* Al5In2AsSb6 (#1), In_Sb^{×} (site 5 of 6), simulation box of 28 atoms: PBEsol mean outward relaxation of the nearest neighbours around the defect -0.015 Å, greatest distance moved by any host atom 0.179 Å
* Fe (iron) (#225), (110) surface plane, 4.8 Å thick: PBE (remark: doubtful) work function 4.54 eV; vs experimental value: Fe (phase not stated): work function = 4.5 eV (single crystal, (110) face, stepped surface)
* Al3Ga4As7 (#8), V_Al^{×} (site 1 of 3), 42 atoms per supercell, pure elements as reference: SevenNet-l3i5 (machine-learned potential) ΔEf 2.41 eV
* Ag2SbPS6 (#8): PBE+D3(BJ) effective mass of electrons 1.04 mₑ
* Al2In4P3As3 (#8): PBEsol calculated band gap 0.62 eV
* AlGaInScSe6 (#146): MS2 (remark: doubtful: it includes the strain energy of another functional's geometry) mixing enthalpy with respect to R3 In2GaAlSe6 and R3 Sc2GaAlSe6 -0.368 meV atom⁻¹
* Ti4CN (I-4m2): MACE-MPA-0 (machine-learned potential) E_f -0.99 eV atom⁻¹
* AgCo (#187), (11-20) surface plane, 8.0 Å thick: LDA near-Fermi-level density of states (DOS, window half-width ≈ 0.2 eV) 1.091 states/eV per atom, electron spin polarization in an energy window around EF -67.62 %, maximum local spin moment 1.739 μB
* PAsO4 (#62), two-dimensional (2D) nanosheet, 1-layer: HSE06@PBE electron affinity 3.69 eV
* MoTaCN (#160), F_C, sublattice concentration 1/7: PBEsol near-Fermi-level density of states (DOS, window half-width ≈ 0.4 eV) 0.384 states/eV per atom
* cubic barium stannate (#221): rigid-ion Morse (force field) V/N 14.0 Å3/atom; vs experimental value: volume = 13.87 Å³/atom (diffraction)
* rock salt europium monoxide, (001) surface plane, 5.1 Å thick: PBE maximum local spin moment 6.559 μB
* AgAuPd2 (#10), Pt_Pd (next to 2 Ag, 4 Au and 6 Pd), sublattice concentration 1/16: PBEsol near-Fermi-level density of states (DOS, window half-width ≈ 0.4 eV) 0.566 states/eV per atom
* ThCu2Si2 (I4/mmm), neutral Cu interstitial, 25-atom cell: r2SCAN near-Fermi-level density of states (DOS, window half-width ≈ 0.4 eV) 0.290 states/eV per atom
* NbTa2Si6 (#21), Hf_Nb, sublattice concentration 1/4: PBE near-Fermi-level density of states (DOS, window half-width ≈ 0.4 eV) 0.305 states/eV per atom
* Ti3ZrO8 (#21), V_Ti^{×} (site 2 of 2), simulation box of 36 atoms: PBEsol (remark: doubtful) maximum local spin moment 0.805 μB
* NiSi2 (Fm-3m): PW91 (remark: doubtful: it includes the strain energy of another functional's geometry) E_f -0.32 eV atom⁻¹; vs experimental value: formation enthalpy = -94.5 kJ/mol (298 K)
* CoTiZrSi2 (#119), Si_Ti^{×}, simulation box of 25 atoms: PBEsol near-Fermi-level density of states (DOS, window half-width ≈ 0.4 eV) 0.795 states/eV per atom, electron spin polarization in an energy window around EF 12.80 %, total magnetic moment per cell 4.795 μB, maximum local spin moment 0.729 μB
* In4B2P3As3 (#8): PET-MAD-S 1.6 (machine-learned potential) V/N 21.3 Å3/atom
* β-TaNO, (001) surface plane, 10.3 Å thick: PBE ionization potential (IP) 6.92 eV
* CuHf (#221), (110) surface plane, 9.0 Å thick: PBEsol average distance from each atom to its closest neighbor 2.637 Å, slab thickness between the outermost nuclei 6.796 Å, closest atom–atom distance 2.625 Å
* AlInO3 (#8): PBE V/N 11.7 Å3/atom
* cubic spinel cadmium indate: PBE cell length a 9.300 Å, ρ 6.706 g/cc, average distance from each atom to its closest neighbor 2.212 Å, average nearest-neighbor distance around Cd (CN = 4) 2.224 Å; vs experimental value: a = 9.165 Å (spinel), density = 6.92 g/cm³ (spinel, powder)
* epsilon-hafnium dihydride (#139), (100) surface plane, 6.9 Å thick: PBEsol near-Fermi-level density of states (DOS, window half-width ≈ 0.2 eV) 0.336 states/eV per atom
* Al4PAsSb2 (#8): MACE-MPA-0 (machine-learned potential) V/N 25.5 Å3/atom
* Rh4Ru3 (#12), (100) surface plane, 8.9 Å thick: PBE work function 4.70 eV
* Ag3GaMg8Li4 (#221): revTPSS V/N 18.1 Å3/atom
* VTa2C3 (#71), (001) surface plane, 14.0 Å thick: PBE near-Fermi-level density of states (DOS, window half-width ≈ 0.2 eV) 0.571 states/eV per atom
* wurtzite AlAs (P63mc), (10-10) surface, 10.4 Å film: PBE electron affinity 3.81 eV; vs experimental value: AlAs (F-43m): electron affinity = 3.5 eV (300 K)
* Al2NiCo (#4), (100) surface plane, 13.7 Å thick: EAM (force field) γ_surf 2.50 J/m^2
* rock salt magnesium selenide, (110) surface plane, 5.8 Å thick: PBE electron affinity 4.44 eV
* GaAlP2 (P3m1): r2SCAN+D4 E_f -0.62 eV atom⁻¹